A neutral F vacancy in PbFCl-type BaFI (24 atoms/cell) was studied in DFT (PBEsol), where its net spin moment of the cell equals 1 μB and its largest spin moment on one atom equals 0.026 μB.
RhAsI (space group P3m1, trigonal) was studied in PBE+D3(BJ), where its density of states within about 0.2 eV of the Fermi level equals 0.476 states/eV per atom and its mean Fermi velocity equals 5.157 10⁵ m/s.
Within DFT (PBE), the (010) surface of CoFe (space group Cmmm) (8.1 Å film) is found to have a spin polarisation near the Fermi level of -66.67 % and a largest spin moment on one atom of 2.905 μB.
Within DFT (PBEsol), a neutral Sr vacancy in SrAg4AsSb (space group R3m) (28-atom cell) is found to have a mean outward shift of the defect site's first shell of neighbours of -0.017 Å and a largest shift of a host atom of 0.148 Å.
In on the Sn site in HfSnO$_4$ (space group Pmn2$_1$, orthorhombic) (1/4 substitution) was studied in DFT (PBEsol) (remark: doubtful: it includes the strain energy of another functional's geometry), where its substitution energy equals 2.41 eV.
Within AM05, RbNaHI (space group P4mm, tetragonal) is found to have a calculated smallest direct gap of 3.619 eV.
Within DFT (PBEsol), a neutral Zn vacancy in zincochromite (zinc chromite) (28 atoms/cell) (remark: not the ground state) is found to have a calculated widest gap near the Fermi level of 0.409 eV and a calculated gap between filled and empty levels of 0.000 eV.
Within DFT (PBEsol), Sn2STe (space group R-3m) is found to have a volume of 26.9 Å³ per atom.
Neutral O at an interstitial site in TaRu$_3$ (space group Pm$\bar{3}$m, cubic) (32-atom supercell, Ta-rich conditions) was studied in DFT (PBEsol), where its formation energy equals -1.49 eV.
Al$_8$C$_4$SO$_3$ (space group R3m, rhombohedral) was studied in PBE+D2 (remark: doubtful: it includes the strain energy of another functional's geometry), where its energy of mixing from Al2CO and Al2CS in the R3m structure equals 59.81 meV/atom.
Within DFT (PBE), the Ir$_5$CoAl$_6$(010) surface (space group Cmmm, orthorhombic) (thickness t = 6.4 Å) is found to have a mean distance to the nearest neighbour of 2.551 Å, a distance between the film's outermost nuclei of 4.362 Å and a shortest distance between two atoms of 2.497 Å.
Within DFT (r2SCAN), the Ni$_2$PAs(010) surface (space group C2/m, monoclinic) (thickness t = 5.2 Å) is found to have a density of states within about 0.2 eV of the Fermi level of 0.617 states/eV per atom.
Fe substituting for Mn in perovskite RbMnF3 (space group Pm-3m) (1 in 8) was studied in LDA+U, where its net spin moment of the cell equals 1 μB and its largest spin moment on one atom equals 4.659 μB.
A (111)-oriented surface of Au (gold) (thickness t = 12.0 Å) was studied in DFT (PBE), where its mean distance to the nearest neighbour equals 2.951 Å, its distance between the film's outermost nuclei equals 9.708 Å and its shortest distance between two atoms equals 2.951 Å.
Within DFT (PBEsol), orthorhombic dicalcium silicide is found to have a lattice constant a of 7.458 Å, a lattice constant b of 4.783 Å and a lattice constant c of 8.936 Å. Experimentally, it has a = 7.691, b = 4.817, c = 9.048 Å (powder, diffraction, on the paper's own axes).
Within DFT (PBE), a (110) film of BeOs2Si (about 8 Å thick (on the ordered crystal's own axes), with Cd for the outermost Be) is found to have a density of states within about 0.2 eV of the Fermi level of 0.737 states/eV per atom.
Within DFT (r2SCAN), the (0001) surface of D024 HfPd3 (space group P63/mmc) (20.9 Å film) is found to have a calculated band gap of 0.00 eV.
Within DFT (PBE), a (010)-oriented surface of TiSi (titanium monosilicide) (space group Cmmm, orthorhombic) (thickness t = 4.1 Å) is found to have a work function of 3.67 eV.
Within DFT (PBE), Hf2SiGeO8 (space group Immm) is found to have a mean electron effective mass of 0.39 electron masses.
Within DFT (r2SCAN), Hf$_3$Ti$_3$Cr$_2$N$_8$ (space group Immm, orthorhombic) is found to have a net magnetic moment of 0.35 μB per atom.
The (100) surface of CsRbO2 (space group Imm2) (8.4 Å film) was studied in DFT (PBEsol), where its surface energy equals 0.37 J/m².
θ-alumina (space group C2/m, monoclinic) was studied in DFT (PBEsol), where its lattice constant a equals 11.83 Å, its lattice constant b equals 2.923 Å, its lattice constant c equals 5.641 Å, its density equals 3.580 g/cm³, its mean distance to the nearest neighbour equals 1.794 Å and its β of the conventional cell equals 104.1 °. When it is measured, a = 11.795, b = 2.91, c = 5.621 Å (powder, diffraction structure refinement, on the paper's own axes) and the density is 3.69 g/cm³ (θ).
the Cs$_2$TiBrICl$_4$(100) surface (space group I4mm, tetragonal) (thickness t = 11.1 Å) was studied in DFT (LDA), where its calculated smallest direct gap equals 1.337 eV.
Sc$_3$BTl (space group Pm$\bar{3}$m, cubic) was studied in DFT (PBEsol), where its calculated band gap equals 0.00 eV.